Simulation summary

formula  symmetry  system  functional  remark  calculated band gap E<sub>g</sub> [eV]  experiment
ZrIrCoAl  F-43m  +2.4% biaxial strain in the (001) plane  r2SCAN  -  0.00  -
TiPTe  Immm  on the lattice of TiPSe  r2SCAN  -  0.00  -
NaAgPbCdCl<sub>6</sub>  R3  -  HSE06  -  4.39  -
Mg<sub>3</sub>NBi  Pm-3m  at 15 GPa  r2SCAN50  -  3.91  -
tetragonal scheelite BiVO<sub>4</sub>  I4<sub>1</sub>/a  +3% biaxial strain in the (110) plane  HISS  -  4.09  -
RbBa<sub>2</sub>TaO<sub>5</sub>  Immm  +1.6% biaxial strain in the (010) plane, other dimensions held  r2SCANh  -  4.41  -
ordered Mg<sub>0.4</sub>Zn<sub>0.6</sub>Se  R3m  -  LDA+U  -  1.57  -
Be3Zn3S4Te2  P3m1  -  r2SCANh  -  2.44  -
ZrS<sub>2</sub>  P6<sub>3</sub>mc  -1.5% biaxial strain in the (0001) plane  HSE06+D3  -  1.77  unstrained ZrS2 (phase not stated): band gap 1.68 eV (single crystal, 298 K, indirect, E perpendicular to c, optical transmission)
Ca<sub>2</sub>LaNbO<sub>6</sub>  R3  at 4 GPa  HSE06  -  5.32  -
NbCuNi6  Cmmm  -  HSE12  -  0.00  -
antiperovskite Mg<sub>3</sub>NSb  -  -  GLLB-SC  -  2.02  Mg3NSb (Pm-3m): smallest direct gap 1.3 eV (film, 295 K, optical absorption onset)
Nb2PtPd  I4/mmm  -  LDA  -  0.00  -
Ti2Ta2N3  I4/mmm  -  PBEsol+DMFT  -  0.00  -
Ba<sub>2</sub>ZrGeO<sub>6</sub>  Fm-3m  on the lattice of Ba2ZrSnO6  PBE0-1/3  -  6.10  -
Ga<sub>2</sub>FeAsS<sub>3</sub>  Cm  -  AM05  not the ground state  0.00  -
K6Au4BrCl  I4/mmm  -  HSE06  -  0.48  -
CuInSb  P2<sub>1</sub>/m  -  HSEsol  -  0.00  -
SrO2  Immm  at 2.5 GPa  DD-r2SCANH  -  6.01  -
beta-C<sub>2</sub>H<sub>2</sub>O<sub>4</sub>  -  -  DD-PBE0  -  7.44  -
Ag<sub>2</sub>BeBrI<sub>3</sub>  Cm  -  HSE06  -  3.65  -
Li3ClIBr  Cc  -  PBEsol+D3  -  4.33  -
Na<sub>2</sub>AlH<sub>5</sub>  P4/mmm  -  HSE06  -  2.93  -
SrBi<sub>2</sub>ZrO<sub>6</sub>  R3  at 6 GPa  HSE12s  -  4.23  -